{"compound": "SnPbO3", "space_group": "Amm2, orthorhombic", "system": "uniaxial strain ε = -1% along [001]", "method": "PBE", "volume [A^3/atom]": 14.2, "measured": "unstrained SnPbO3 (Fd-3m): volume = 15.39 Å³/atom (diffraction)"}
{"compound": "Sr2ZrSnO6", "space_group": "I4/m", "method": "RPBE", "remark": "doubtful: it includes the strain energy of another functional's geometry", "total-energy difference E − E_Amm2 [meV per atom]": -39.68}
{"compound": "TaN", "space_group": "P-6m2, hexagonal", "system": "same cell size and shape as WN", "method": "PET-OMAD-S (machine-learned potential)", "elastic stiffness coefficient c44 [GPa]": 224.1}
{"compound": "Pd3Cu3Ge2", "space_group": "R-3m", "system": "at 4 GPa", "method": "r2SCAN", "electronic density of states near the Fermi level (within about 0.2 eV) [states/eV per atom]": 0.320}
{"compound": "SiO2", "space_group": "Cc, monoclinic", "system": "uniaxial strain ε = -4.5% along [100]", "method": "PBEsol", "volume [A^3/atom]": 15.1, "measured": "unstrained SiO2 (Cc): volume = 14.65 Å³/atom (diffraction)"}
{"compound": "CsAuAgCl3", "space_group": "Ama2", "system": "+2.4% biaxial strain in the (001) plane", "method": "PBE", "volume [A^3/atom]": 36.5}
{"compound": "open-framework Si (Si24)", "system": "+1.5% (100) biaxial strain", "method": "PBEsol", "CBM effective mass [m_0]": 0.28, "measured": "unstrained Si (phase not stated): electron mass = 0.19 m_e (smallest effective mass)"}
{"compound": "Al5Ta3", "space_group": "Pmmm, orthorhombic", "system": "+2% (001) biaxial strain", "method": "PW91", "electronic density of states near the Fermi level (within about 0.2 eV) [states/eV per atom]": 0.558, "ΔE vs. the undeformed cell [meV per atom]": 8.125, "average in-plane stress (tensile positive) [GPa]": 3.537}
{"compound": "ordered Mo0.5W0.5O3", "space_group": "P4mm, tetragonal", "method": "PBEsol", "volume [A^3/atom]": 13.9}
{"compound": "ScTaH2", "space_group": "Pmmm", "method": "PBEsol", "cell parameter a [Å]": 3.021, "unit-cell edge length b [Å]": 3.024, "length of lattice vector c [Å]": 4.889, "crystal density [g cm⁻³]": 8.477, "average distance from each atom to its closest neighbor [Å]": 1.923, "d_min(Ta–first shell) [Å]": 1.901}
{"compound": "Si6O", "space_group": "P-31m, trigonal", "method": "MACE-MPA-0 (machine-learned potential)", "remark": "doubtful: it includes the strain energy of another functional's geometry", "heat of formation [eV per atom]": 0.31}
{"compound": "Al6Se5S", "system": "2D sheet", "method": "PBE+D2", "EA [eV]": 3.88}
{"compound": "GeScGaS4", "space_group": "R3m", "system": "on the lattice of GeScSbS4", "method": "r2SCAN", "calculated energy gap [eV]": 0.00}
{"compound": "ordered Hf0.25Zr0.75O2", "space_group": "Pm, monoclinic", "system": "+1.2% (001) biaxial strain", "method": "PBE", "hole conductivity effective mass (directional harmonic mean) [m_0]": 2.541}
{"compound": "LuMgAlC2", "space_group": "P-4m2", "method": "PBE", "heat of formation [eV per atom]": 0.02}
{"compound": "ZnCdMg2O4", "space_group": "C2/m, monoclinic", "system": "+2% (100) biaxial strain", "method": "HSE06+D3(BJ)-ATM", "calculated direct band gap [eV]": 2.861}
{"compound": "Na2VNO6", "space_group": "R32", "method": "PET-MAD-S 1.6 (machine-learned potential)", "remark": "without LO-TO splitting", "highest Γ-point phonon frequency [cm^-1]": 1331}
{"compound": "Al3GaP2As2", "space_group": "Pm, monoclinic", "system": "+2% (001) biaxial strain", "method": "HSE06", "calculated direct band gap [eV]": 2.149}
{"compound": "cubic SnSrO3", "system": "uniaxial strain ε = +2% along [001]", "method": "PET-MAD-S 1.6+D3(BJ) (machine-learned potential)", "ΔE vs. the undeformed cell [meV per atom]": 4.640, "uniaxial tensile stress (negative in compression) [GPa]": 5.430}
{"compound": "Fe4MgCaO8", "space_group": "R3m, rhombohedral", "method": "PBE", "crystal density [g cm⁻³]": 4.349, "average distance from each atom to its closest neighbor [Å]": 1.973, "cell parameter a [Å]": 5.967, "length of lattice vector c [Å]": 15.44, "average distance from the Mg site to its 4 nearest neighbors [Å]": 1.998}
{"compound": "NbP", "space_group": "I41md", "system": "-0.75% biaxial strain in the (110) plane", "method": "PBEsol", "cell parameter a [Å]": 3.311, "length of lattice vector c [Å]": 11.22, "crystal density [g cm⁻³]": 6.694, "average distance from each atom to its closest neighbor [Å]": 2.504, "d_min(P–first shell) [Å]": 2.504, "first-shell P bond distance (max.) [Å]": 2.528, "measured": "unstrained NbP (I41md): a = 3.334, c = 11.373 Å (single crystal, single-crystal X-ray diffraction); unstrained NbP (β, I41md): density = 6.48 g/cm³"}
{"compound": "Al5Co3Ru2", "space_group": "P-6m2, hexagonal", "method": "PBEsol", "electronic density of states near the Fermi level (within about 0.2 eV) [states/eV per atom]": 0.908, "DOS spin polarization near E_F [%]": -11.57, "max. atomic spin moment m_s [μB]": 0.818}
{"compound": "MoSeTe", "space_group": "P63mc", "system": "-1.6% biaxial strain in the (0001) plane", "method": "GW (G₀W₀@PBE)", "calculated direct band gap [eV]": 1.508}
{"compound": "γ-Ca2SiO4", "space_group": "Pnma", "system": "-3% biaxial strain in the (001) plane", "method": "HSE06@PBE", "calculated direct band gap [eV]": 6.239}